First-principles data

Task: estimate the PBE result for Sr₂BiVO₆ (I4/m).
Answer: lattice constant a 5.783 angstrom, length of lattice vector c 8.437 angstrom, density 6.252 g cm⁻³ and ⟨dNN⟩ 2.081 angstrom

Q: What does PBEsol give for CrNbS₄ (Cmmm) (ε_[001] = -1%, uniaxial)?
A: The lattice constant a is 8.052 angstrom, the b-axis length is 8.167 angstrom, the length of lattice vector c is 3.323 angstrom, the density is 4.151 g cm⁻³, the ⟨dNN⟩ is 2.323 angstrom and the shortest center-to-vertex distance in the Cr coordination polyhedron is 2.280 angstrom.

Task: estimate the PBEsol result for Sr₂SnTiO₆ (Pmm2).
Answer: lattice constant a 3.982 angstrom, b-axis length 7.919 angstrom, length of lattice vector c 4.010 angstrom, density 5.750 g cm⁻³ and ⟨dNN⟩ 2.090 angstrom

Q: What does PBEsol give for silica (I4/mmm)?
A: The lattice constant a is 8.961 angstrom, the length of lattice vector c is 5.244 angstrom, the density is 1.896 g cm⁻³, the ⟨dNN⟩ is 1.607 angstrom and the smallest separation between any silicon atom and another atom is 1.605 angstrom.
When SiO2 (amorphous, fused quartz glass) is measured, the density is 2.2 g/cm³ (293 K).

Task: estimate the r2SCAN result for gaspéite (nickel carbonate).
Answer: lattice constant a 4.597 angstrom, length of lattice vector c 14.62 angstrom, density 4.420 g cm⁻³, ⟨dNN⟩ 1.445 angstrom, shortest center-to-vertex distance in the C coordination polyhedron 1.290 angstrom and maximum first-shell bond length around carbon 1.290 angstrom
Experiment gives it a = 4.608, c = 14.805 Å (calcite type) and a density of 4.388 g/cm³ (gaspeite).

Task: estimate the PBE result for ordered In₀.₅Ga₀.₅Sb (P3m1).
Answer: lattice constant a 4.530 angstrom, length of lattice vector c 7.481 angstrom, density 5.346 g cm⁻³ and ⟨dNN⟩ 2.745 angstrom

Q: What does PBE give for Hf₃Si₃N₈ (R3) (ε_[0001] = +2.25%, uniaxial)?
A: The lattice constant a is 9.190 angstrom, the length of lattice vector c is 6.864 angstrom, the density is 7.262 g cm⁻³, the ⟨dNN⟩ is 1.815 angstrom, the shortest center-to-vertex distance in the Hf coordination polyhedron is 1.971 angstrom and the maximum first-shell bond length around hafnium is 2.262 angstrom.

Q: What does PBE+D3(BJ) give for monoclinic molybdenum ditelluride (-1.6% equibiaxial strain in (001))?
A: The lattice constant a is 6.234 angstrom, the b-axis length is 3.415 angstrom, the length of lattice vector c is 13.56 angstrom, the density is 8.099 g cm⁻³, the ⟨dNN⟩ is 2.725 angstrom and the shortest center-to-vertex distance in the Te coordination polyhedron is 2.697 angstrom.
In the lab, MoTe2 (1T' monoclinic, P21/m) shows a = 6.32, b = 3.469, c = 13.86 Å (single crystal, 300 K, single-crystal X-ray diffraction, on the paper's own axes). In the lab, unstrained MoTe2 (β, monoclinic, P21/m) shows a density of 7.67 g/cm³.

Q: What does PBE give for LaBiAl₂O₆ (R32) (-1.5% equibiaxial strain in (0001))?
A: The lattice constant a is 5.342 angstrom, the length of lattice vector c is 13.27 angstrom, the density is 7.565 g cm⁻³, the ⟨dNN⟩ is 2.014 angstrom, the shortest center-to-vertex distance in the O coordination polyhedron is 1.909 angstrom and the maximum first-shell bond length around oxygen is 1.920 angstrom.

Task: estimate the PBE result for CdScInO4 (R3m) (+1.5% uniaxial strain along [0001]).
Answer: lattice constant a 3.475 angstrom, length of lattice vector c 28.62 angstrom, density 5.596 g cm⁻³, ⟨dNN⟩ 2.141 angstrom, shortest center-to-vertex distance in the Cd coordination polyhedron 2.212 angstrom and maximum first-shell bond length around cadmium 2.212 angstrom

Q: What does r2SCAN give for AuCu3-type ScIn₃ (-0.5% equibiaxial strain in (111))?
A: The lattice constant a is 4.488 angstrom, the density is 7.151 g cm⁻³, the ⟨dNN⟩ is 3.164 angstrom, the shortest center-to-vertex distance in the In coordination polyhedron is 3.164 angstrom, the maximum first-shell bond length around indium is 3.183 angstrom and the strain along the (111) plane normal is 0.405 %.
Measurements on unstrained ScIn3 (Cu3Au type, Pm-3m) find a = 4.477 Å.

Q: What does PBEsol give for cobalt monoboride (Pnma)?
A: The lattice constant a is 5.095 angstrom, the b-axis length is 3.054 angstrom, the length of lattice vector c is 3.891 angstrom, the density is 7.651 g cm⁻³, the ⟨dNN⟩ is 1.956 angstrom and the shortest center-to-vertex distance in the B coordination polyhedron is 1.845 angstrom.
Experimentally, CoB (Pnma) has a = 5.25, b = 3.042, c = 3.956 Å (powder X-ray diffraction, on the paper's own axes) and a density of 7.32 g/cm³ (theoretical density).

Task: estimate the PBE result for MnRuAs (P6̄2m).
Answer: lattice constant a 6.521 angstrom, length of lattice vector c 3.618 angstrom, density 8.635 g cm⁻³, ⟨dNN⟩ 2.519 angstrom, shortest center-to-vertex distance in the Ru coordination polyhedron 2.459 angstrom and maximum first-shell bond length around ruthenium 2.468 angstrom
When it is measured, a = 6.516, c = 3.614 Å (diffraction).

Task: estimate the r2SCAN result for A-type Y2O3 (P-3m1).
Answer: lattice constant a 3.656 angstrom, length of lattice vector c 5.848 angstrom, density 5.538 g cm⁻³ and ⟨dNN⟩ 2.271 angstrom
Measurements on Y2O3 (cubic, Ia-3) find a density of 5.03 g/cm³ (theoretical density).

Q: What does PBEsol give for CoCuAl₅ (Cm)?
A: The lattice constant a is 8.773 angstrom, the b-axis length is 2.795 angstrom, the length of lattice vector c is 8.033 angstrom, the density is 4.345 g cm⁻³, the ⟨dNN⟩ is 2.533 angstrom and the angle between the a and c axes of the conventional cell is 92.80 degrees.

Q: What does PBE give for In2GaAs3 (Imm2)?
A: The lattice constant a is 4.266 angstrom, the b-axis length is 12.80 angstrom, the length of lattice vector c is 6.043 angstrom, the density is 5.273 g cm⁻³, the ⟨dNN⟩ is 2.559 angstrom and the shortest center-to-vertex distance in the As coordination polyhedron is 2.499 angstrom.